Calculated properties

| Compound | Symmetry | System | Functional | Remark | Result | experiment |
|---|---|---|---|---|---|---|
| delta-WN(11-20) surface | - | thickness t = 5.7 Å | WC | doubtful: it includes the strain energy of another functional's geometry | surface energy 2.17 J/m2 | - |
| Cd2HgSeTe2(11-20) surface | P3m1 | thickness t = 9.0 Å | DFT-LDA | - | electron affinity 4.49 eV | - |
| magnesium iron oxide MgFe2O3 | I4/mmm | (0 0 1) slab, thickness t = 19.3 Å | DFT (PBEsol) | - | surface energy 1.03 J/m2 | - |
| GaAlO3 | R3m | sheet, 1 layer | r2SCAN+D3(BJ) | - | theoretical band gap 1.94 eV | GaAlO3 (alloy, R-3c): band gap = 6.45 eV (film, XPS energy-loss onset) |
| rorisite (CaFCl) | - | - | PBE+D4 | doubtful | hole mass (harmonic mean over directions) 5.783 m_e | - |
| Al2AsSb | P3m1 | - | GLLB-SC | - | theoretical band gap 1.09 eV | - |
| stishovite (SiO2) | P42/mnm | substitutional aluminum on the silicon site (Al_Si), 1 of 8 replaced | DFT (PBE) | doubtful: it includes the strain energy of another functional's geometry | substitution energy 0.84 eV | - |
| indium gallium aluminum phosphide In2GaAl3P6 | P31m | - | WC | - | hole mass (harmonic mean over directions) 0.304 m_e | - |
| Ru-Ni-Ag-Al compound RuNi2AgAl4 | P4/mmm | - | DFT (PBEsol) | - | density of states within about 0.4 eV of the Fermi level 0.440 states/eV per atom | - |
| TiNbN2 | I41/amd | (001) surface, 6.5 Å film | DFT-LDA | - | density of states within about 0.2 eV of the Fermi level 0.548 states/eV per atom | - |
| lithium aluminum oxide LiAlO2 | P41212 | - | DFT (PBE) | - | theoretical band gap 4.80 eV | - |
| ε-GaSe | - | - | HSE06@PBE | - | theoretical smallest direct gap 1.489 eV | smallest direct gap = 2.13 eV (ε, single crystal, 4.2 K, magneto-optical absorption) |
| β-Sn3N4(0001) surface | - | thickness t = 3.4 Å | MACE-MPA-0 (machine-learned potential) | - | surface energy 0.84 J/m2 | - |
| CdAsP | I212121 | - | DFT (PBEsol) | - | highest zone-centre vibration of the computed cell 363.9 cm⁻¹; energy of mixing from CdAs2 and CdP2 in the I4122 structure 21.95 meV/atom | - |
| diamond (C) | - | (1 1 0) slab, 11.4 Å slab, dangling bonds saturated with H | r2SCAN+rVV10 | doubtful: it includes the strain energy of another functional's geometry | surface energy relative to the bulk and H2 molecules -0.571 J/m² | - |
| Al2NP | P3m1 | substitutional silicon on the aluminum site (Si_Al) (4-fold site), biaxially strained by -2% in the ordered crystal's own (0001) plane, 1 out of 18 | vdW-DF-cx | - | theoretical gap between filled and empty levels 0.000 eV | - |
| hexagonal Na3P | - | substitutional tellurium on the phosphorus site (Te_P), 1 of 6 replaced | SevenNet-l3i5 (machine-learned potential) | - | substitution energy -1.42 eV | - |
| PbSi5C6 | Pm | neutral carbon vacancy (V_C) (site 1 of 6), pure-element reservoirs, 24-atom supercell | PET-OMAD-S (machine-learned potential) | - | formation energy 1.16 eV | - |
| GaBNSb | R3m | neutral antimony vacancy (V_Sb), cell size N_atoms = 28 | DFT-LDA | doubtful: the average over energy may be far from the value at the Fermi level itself, and can even change the other way | density of states within about 0.4 eV of the Fermi level 0.129 states/eV per atom | - |
| Sn2Ge3SeTe4(0 1 0) surface | Cm | thickness t = 4.2 Å | DFT (PBE) | doubtful: it includes the strain energy of another functional's geometry | surface energy 0.13 J/m2 | - |
| molybdenum cobalt sulfide Mo2CoS4 | C2/m | (0 0 1) slab, thickness t = 10.8 Å | DFT (PBE) | - | mean distance to the nearest neighbour 2.272 Å; distance between the film's outermost nuclei 10.46 Å; shortest distance between two atoms 2.111 Å | - |
| strontium silicide SrSi2 | P-3m1 | - | DFT (PBEsol) | - | lattice constant a 3.961 Å; lattice constant c 5.023 Å | - |
| MgSiO3(1 0 0) surface | C2/m | thickness t = 15.5 Å | DFT (PBEsol) | - | electron affinity 3.29 eV | - |
| Mn-Fe-Ni compound MnFeNi6 | P4/mmm | ε_biaxial = -2%, strain plane (001) | r2SCAN meta-GGA | - | density of states within about 0.4 eV of the Fermi level 0.516 states/eV per atom; spin polarisation near the Fermi level -38.70 %; largest spin moment on one atom 3.570 μB | - |